{"formula": "Cu3Ti2V", "sg": "No. 156", "case": "under 8 GPa pressure", "xc": "AM05", "D(E) averaged from about 0.2 eV below to about 0.2 eV above EF [states/eV per atom]": 0.856}
{"formula": "HfO8Ti3", "sg": "No. 12", "case": "+3% (100) biaxial strain, out-of-plane dimension fixed", "xc": "GFN1-xTB (tight binding)", "energy relative to the unstrained structure [meV per atom]": 16.97, "⟨σ∥⟩ (tension positive) [GPa]": 8.722}
{"formula": "B2 MgAg", "sg": "Pm-3m", "xc": "TPSS", "D(E) averaged from about 0.2 eV below to about 0.2 eV above EF [states/eV per atom]": 0.284, "average vF [10⁵ m/s]": 12.66}
{"formula": "C3GeSi4", "sg": "No. 8", "case": "uniaxially strained by -3% along [100]", "xc": "MACE-MPA-0 (machine-learned potential)", "cell volume per atom [Å^3/atom]": 13}
{"formula": "S2W", "case": "sheet", "xc": "PBE", "E_vac − E_CBM [eV]": 3.7}
{"formula": "FeO5Zr2", "sg": "No. 63", "xc": "PBE+U", "a [Å]": 4.013, "b [Å]": 10.53, "lattice constant c [Å]": 10.64}
{"formula": "CaIn2Si2", "sg": "P4mm", "xc": "PET-OMat-S (machine-learned potential)", "cell volume per atom [Å^3/atom]": 29}
{"formula": "LuSc2N3", "sg": "Immm", "case": "+1.6% uniaxial strain along [001]", "xc": "PBE", "softest optical mode frequency at q = 0 (negative if unstable) [cm-1]": 154.8}
{"formula": "AlCu2GaO4", "sg": "No. 164", "xc": "r2SCAN+D4", "theoretical minimum direct band gap [eV]": 2.638}
{"formula": "S8Sn3V", "sg": "No. 10", "case": "uniaxially strained by -0.75% along [100]", "xc": "PBE+D3(BJ)", "d_max from S to its first coordination shell [Å]": 2.587, "mean transverse normal strain [%]": 0.263}
{"formula": "HfWO5", "sg": "Pmn21", "case": "-1% uniaxial strain along [001]", "xc": "PBE", "electron effective mass [m0]": 0.79}
{"formula": "Hf2Si4TiZr", "sg": "No. 6", "xc": "WC", "theoretical bandgap [eV]": 0.0}
{"formula": "wurtzite GaN", "case": "uniaxially strained by +1% along [0001]", "xc": "PBEsol", "theoretical minimum direct band gap [eV]": 1.814, "measured": "unstrained GaN (P63mc): band gap 3.4 eV (bulk)"}
{"formula": "Ge3SSeTe", "sg": "No. 8", "case": "uniaxially strained by +2.4% along [001]", "xc": "PBE", "cell volume per atom [Å^3/atom]": 25}
{"formula": "AgTe3", "sg": "No. 229", "case": "uniaxially strained by +0.75% along [111]", "xc": "PBE", "energy relative to the unstrained structure [meV per atom]": 0.210, "uniaxial stress (tension positive) [GPa]": 0.291}
{"formula": "SiGe3O8", "sg": "C2/m", "xc": "rev-vdW-DF2", "electron effective mass [m0]": 0.26}
{"formula": "Cu2Li", "sg": "No. 139", "xc": "PW91", "remark": "doubtful", "average vF [10⁵ m/s]": 8.074}
{"formula": "CoIr2Ru3", "sg": "No. 164", "case": "uniaxially strained by +0.75% along [0001]", "xc": "PBEsol", "mean transverse normal strain [%]": -0.125}
{"formula": "Ni3PbTeO8", "sg": "Fdd2", "xc": "PBE+U", "max. atomic spin moment ms [μB]": 1.760}
{"formula": "CdSb-type SbZn", "xc": "PBE", "cell volume per atom [Å^3/atom]": 26, "measured": "volume 24.41 Å³/atom (diffraction)"}
{"formula": "Ca2Co3F14Sr2", "sg": "No. 189", "xc": "PBE+U", "formation energy per atom [eV atom⁻¹]": -3.4}
{"formula": "rock-salt TaC", "sg": "Fm-3m", "xc": "PW91", "remark": "without LO-TO splitting", "maximum zone-center phonon frequency (no LO-TO splitting) [cm-1]": 538}
{"formula": "AlGa2N3", "sg": "No. 9", "xc": "PBE+D3(BJ)", "remark": "doubtful: it includes the strain energy of another functional's geometry", "total-energy difference E − E(ordered Imm2) [meV per atom]": -0.189}
{"formula": "HfZr", "sg": "R-3m", "xc": "WC", "D(E) averaged from about 0.2 eV below to about 0.2 eV above EF [states/eV per atom]": 1.540, "average vF [10⁵ m/s]": 4.426}